DFT results

Crystal; Space group; System; Method; Remark; Theoretical bandgap [eV]; measured
rhombohedral AuBiAsI; R3m, #160; -; HSE06@PBE; -; 0.5; -
orthorhombic ordered Ga₀.₅Al₀.₅BP₂; Imm2, #44; -; LDA; doubtful: the gap is so narrow that the bands may be crossed or inverted; 0.1; -
orthorhombic MgAl₃; Cmmm, #65; +3% biaxial strain in (001), no Poisson relaxation; r²SCAN; -; 0.0; -
trigonal ordered W₀.₅Mo₀.₅SSe; P3m1, #156; biaxially strained by +1.2% in the (0001) plane; HSE06@PBE; -; 1.1; W0.5Mo0.5SSe (alloy, P63/mmc): optical gap = 1.74 eV (nanostructure, UV-Vis absorbance)
zincblende indium phosphide; -; -; GW (G0W0@PBE); -; 1.0; band gap = 1.35 eV (300 K)
MgB2I8; P-3m1; -; HSE06@PBE; -; 1.7; -
rhombohedral SnZnTe₂; R3̄m, #166; -; LDA; -; 0.0; -
monoclinic GaAl₂N₃; Cm, #8; Cm ordering, 50% unlike pairs; GGA-PBE; -; 3.2; GaAl2N3 (alloy, P63mc): band gap = 4.87 eV (film, optical transmittance and reflectance)
cubic Cs₂GeI₆; Fm3̄m, #225; -3.6% uniaxial deformation along [110], cell otherwise fixed; GGA-PBEsol; -; 0.0; -
MgCdTe2; P4/mmm; -; GGA-PBE; -; 0.0; -
orthorhombic AlB₃N₄; Imm2, #44; -; GLLB-SC; -; 4.8; -
rhombohedral Ti₂CN; R3̄m, #166; +3% biaxial strain in (0001), no Poisson relaxation; WC; -; 0.0; -
monoclinic Na₂LaYO₄; C2/m, #12; -3% strain applied along the [100] axis; GW (G0W0@PBE); -; 5.7; -
GaAl3N4; Pm; -; HSE06@PBE; -; 4.7; GaAl3N4 (alloy, P63mc): band gap = 5.2 eV (film, doped, 295 K, photoluminescence)
NaCl-type barium sulfide; -; -; WC; -; 2.0; band gap = 3.8 eV (rock salt, indirect)
rhombohedral La₂TeO₆ (lanthanum orthotellurate); R3̄, #148; -; GW (G0W0@PBEsol); -; 5.7; La2TeO6 (P212121): optical gap = 4.3 eV (roughly, at an unstated temperature, from a diffuse-reflectance Tauc plot, on a powder)
Ag3SnP7; P21/m; +3% biaxial strain in the (001) plane; HSE06@PBE; -; 1.3; -
rhombohedral Mg₆TeSeO₁₂; R3̄, #148; -; r²SCAN; -; 3.4; -
orthorhombic LiInOTe; Pmm2, #25; biaxially strained by -0.75% in the (001) plane; GGA-PBE; -; 0.0; -
orthorhombic ordered InAl₀.₅Ga₀.₅O₃; Imm2, #44; -; GGA-PBE; -; 2.2; -
tetragonal SrNi₂GaSi; I4mm, #107; -; RPBE; -; 0.0; -
InSbSTe₂; -; freestanding sheet, lattice fixed to that of BiSbSTe₂; HSE03; -; 0.9; -
monoclinic ordered Ta₀.₅Nb₀.₅VO₅; Pm, #6; +2.4% biaxial strain in (100), no Poisson relaxation; HSE; -; 3.1; -
cubic ordered ZrSe₀.₇₅S₀.₂₅; Pm3̄m, #221; -; rev-vdW-DF2; -; 0.0; -